Simulation summary

Calculations on Al2TeS (P4/mmm) with DFT-PBEsol yield a mean atomic volume of 21 Å³/atom. Calculations on CrMn2Ni (Fm-3m) with MEAM (force field) yield a mean atomic volume of 12 Å³/atom. Calculations on AgZn4 (C2/m) with r2SCAN+D4 yield a mean atomic volume of 15 Å³/atom. With DFT-HSE06, we obtain for Nb2Co3Ir3 (Fmmm) a mean atomic volume of 13 Å³/atom. With PET-OMat-S (machine-learned potential), we obtain for Ag3Co3Al2 (Pm) a mean atomic volume of 14 Å³/atom. With DFT-PBEsol, we obtain for Au2Sn3 (R-3c) a mean atomic volume of 24 Å³/atom. With DFT-r2SCAN, we obtain for Ag2Te2S (C2/m) a mean atomic volume of 27 Å³/atom. Calculations on Lu4S5O3 (Cm) with DFT-r2SCAN yield a mean atomic volume of 19 Å³/atom. With DFT-PBEsol, we obtain for Nb6MoCr (I4/mmm) a mean atomic volume of 16 Å³/atom. Calculations on Ag7Al3 (Pmm2) with DFT-r2SCAN yield a mean atomic volume of 17 Å³/atom. With rev-vdW-DF2, we obtain for ZrWS3Se (Pm) a mean atomic volume of 20 Å³/atom. With DFT-HSE06, we obtain for ZnSe (Pmmn) a mean atomic volume of 25 Å³/atom. When ZnSe (F-43m) is measured, the volume is 22.55 Å³/atom (diffraction). Calculations on BaGe7P12 (R-3) with DFT-r2SCAN yield a mean atomic volume of 22 Å³/atom. Calculations on Nb4Ni3PtSi8 (I-42m) with DFT-r2SCAN yield a mean atomic volume of 14 Å³/atom. With DFT-r2SCAN, we obtain for CaIr2SiGe (I4mm) a mean atomic volume of 17 Å³/atom. With DFT-HSE06, we obtain for AgZn2GaSe4 (Fmm2) a mean atomic volume of 24 Å³/atom. Calculations on CoPt3Ni2 (C2/m) with EAM (force field) yield a mean atomic volume of 13 Å³/atom. Calculations on RaAg2SiS4 (I222) with DFT-PBEsol yield a mean atomic volume of 23 Å³/atom. Calculations on SrCaIn2Al2Te8 (P422) with DFT-PBEsol yield a mean atomic volume of 33 Å³/atom. With DFT-PBEsol, we obtain for AgSbHF5 (I4mm) a mean atomic volume of 18 Å³/atom. Calculations on Cd4Hg2Se5Te (Cm) with DFT-PBEsol yield a mean atomic volume of 29 Å³/atom. With DFT-r2SCAN, we obtain for beta-OsP4 a mean atomic volume of 16 Å³/atom. With PET-OMAD-S (machine-learned potential), we obtain for K4InBrCl4 (Cm) a mean atomic volume of 31 Å³/atom. Calculations on Ag3PSe4 (Pmn21) with DFT-HSE06 yield a mean atomic volume of 25 Å³/atom. Calculations on YNi4Ga2Al (R-3m) with DFT-r2SCAN yield a mean atomic volume of 14 Å³/atom. With DFT-PBEsol, we obtain for CsUAuTe3 (Cmcm) a mean atomic volume of 34 Å³/atom. Calculations on YLu3Zn4P4O4 (Pm) with DFT-r2SCAN yield a mean atomic volume of 16 Å³/atom. With DFT-r2SCAN, we obtain for MgCd2CuO4 (Cmmm) a mean atomic volume of 12 Å³/atom. Calculations on Ca5Pd4Au (P4/mmm) with DFT-r2SCAN yield a mean atomic volume of 22 Å³/atom. Calculations on Ba3Mg6Pt3Ag2Au (Fmm2) with DFT-r2SCAN yield a mean atomic volume of 24 Å³/atom. Calculations on Sr2SiO4 (I4/mmm) with DFT-PBEsol yield a mean atomic volume of 12 Å³/atom. With DFT-PBEsol, we obtain for Si6CSn4Ge (P1) a mean atomic volume of 22 Å³/atom.